DFT results

Within SevenNet-0 (machine-learned potential), Al1 C2 Hf1 (R$\bar{3}$m, rhombohedral) is found to have a wavenumber of the lowest-lying optical phonon at the Brillouin zone centre (negative if imaginary) of 196.1 cm⁻¹.
Co1 Hf1 Ni1 Si2 (I$\bar{4}$m2, tetragonal) ((001) biaxial strain, ε = +2.4%) was studied in PET-OMat-S (machine-learned potential), where its ΔE vs. the undeformed cell equals 9.298 meV atom⁻¹ and its average in-plane stress (σ$_{xx}$ + σ$_{yy}$)/2 (tensile > 0) equals 4.270 GPa.
Within PBE, Ti7NbN8 (C2/m) is found to have an electronic DOS in a window of about ±0.4 eV centered on the Fermi energy of 0.416 states/eV per atom.
Within GW (G0W0 from PBEsol), SnTiS4 (P-3m1) is found to have a computed VBM–CBM gap of 1.10 eV.
Mn3SnC (Pm-3m) was studied in SevenNet-0 (machine-learned potential), where its V/N equals 11.8 Å³ per atom.
Within GFN1-xTB (tight binding), As7 B6 In1 (Fmm2, orthorhombic) is found to have a wavenumber of the lowest-lying optical phonon at the Brillouin zone centre (negative if imaginary) of -237.0 cm⁻¹.
Within PBEsol, Al1 In3 N2 P2 (P3m1, trigonal) is found to have a mass density of 5.137 g/cm3, a ⟨d$_{NN}$⟩ of 2.203 angstrom, a lattice constant a of 3.730 angstrom, a length of lattice vector c of 12.38 angstrom and a mean radius of the first coordination shell around the indium site of 2.335 angstrom.
ordered Hf$_{0.5}$Zr$_{0.5}$O$_2$ (P$\bar{4}$m2, tetragonal) was studied in PBEsol, where its lattice constant a equals 3.569 angstrom, its length of lattice vector c equals 5.154 angstrom, its mass density equals 8.440 g/cm3, its ⟨d$_{NN}$⟩ equals 2.067 angstrom, its d$_{min}$(O–first shell) equals 2.062 angstrom and its maximum first-shell bond length around oxygen equals 2.073 angstrom.
Within rev-vdW-DF2, Ni$_2$Ge (dinickel germanide) (P6$_3$/mmc, hexagonal) (lattice fixed to that of Ni$_2$In) is found to have a net spin moment of 0.00 μB/atom.
NiBr$_2$ (nickelous bromide) (R$\bar{3}$m, rhombohedral) ((0001) biaxial strain, ε = +1.6%) was studied in PBE+D3(BJ) (remark: without LO-TO splitting), where its top zone-centre optical mode equals 199 cm⁻¹.
Sc2Ni2SnSe (R3m) (on the lattice of Sc2Ni2SnTe) was studied in PBEsol (remark: doubtful), where its electronic DOS in a window of about ±0.2 eV centered on the Fermi energy equals 0.124 states/eV per atom.
Within WC, La1 Lu2 O6 Sc1 (P3m1, trigonal) is found to have a conduction-band effective mass of 1.27 m0.
Within LDA, Ge2 Nb1 Ti1 (Amm2, orthorhombic) ((100) biaxial strain, ε = +1.5%) (remark: doubtful: it includes the strain energy of another functional's geometry) is found to have a ΔE vs. the undeformed cell of 8.954 meV atom⁻¹.
Within PBE, Y6CoBr10 (P-1) (-3% uniaxial strain along [100], other dimensions held) is found to have a net spin moment of 0.06 μB/atom.
Within r2SCAN, Fe1 Ge4 Mg7 O16 (P$\bar{1}$, triclinic) is found to have a net spin moment of 0.14 μB/atom.
As4 Ba1 Mg4 Sr1 (P$\bar{3}$m1, trigonal) was studied in GLLB-SC, where its hole eff. mass (directional harmonic avg.) equals 0.332 m0.
Within PBE, tetragonal strontium acetylide (I4/mmm, tetragonal) (under uniaxial strain of -3% in the [110] direction) is found to have a lattice constant a of 4.070 angstrom, a length of lattice vector c of 6.822 angstrom, a mass density of 3.283 g/cm3, a ⟨d$_{NN}$⟩ of 1.768 angstrom, a d$_{min}$(C–first shell) of 1.261 angstrom and a maximum first-shell bond length around carbon of 1.261 angstrom. In the lab, unstrained SrC2 (C11, CaC2 type, I4/mmm) shows a = 4.1, c = 6.68 Å. In the lab, unstrained SrC2 (I4/mmm) shows a density of 3.19 g/cm³ (pycnometry).
Co4 Fe3 Mn1 (Cm, monoclinic) ((001) biaxial strain, ε = +2.4%) was studied in RPBE, where its computed VBM–CBM gap equals 0.00 eV.
CdZnW2O8 (P2) (+2.4% uniaxial strain along [100], other dimensions held) was studied in PBE, where its hole eff. mass (directional harmonic avg.) equals 2.342 m0, its ΔE vs. the undeformed cell equals 3.842 meV atom⁻¹ and its uniaxial normal stress (compression negative) equals 4.074 GPa.
Li2AgAuPd2O4 (Pmm2) (-1% biaxial strain in the (100) plane) was studied in PBE (remark: doubtful: the gap is so narrow that the bands may be inverted), where its hole eff. mass (directional harmonic avg.) equals 0.461 m0.
Within PBE+D3(BJ), Mo3 S6 Se2 Ta1 (Pm, monoclinic) ((001) biaxial strain, ε = +2%) is found to have a V/N of 18.9 Å³ per atom.
Al2 Cu1 Ru1 (P4/mmm, tetragonal) was studied in SevenNet-0 (machine-learned potential) (remark: without LO-TO splitting), where its top zone-centre optical mode equals 343 cm⁻¹.
Cu2 Ru1 Ti3 (Pmmn, orthorhombic) was studied in r2SCAN, where its V/N equals 14.5 Å³ per atom.
ZrTe (zirconium monotelluride) (P$\bar{6}$m2, hexagonal) ((0001) biaxial strain, ε = -0.75%) was studied in MACE-MPA-0 (machine-learned potential), where its V/N equals 23.2 Å³ per atom. When unstrained ZrTe (P-6m2) is measured, the volume is 23.68 Å³/atom (diffraction).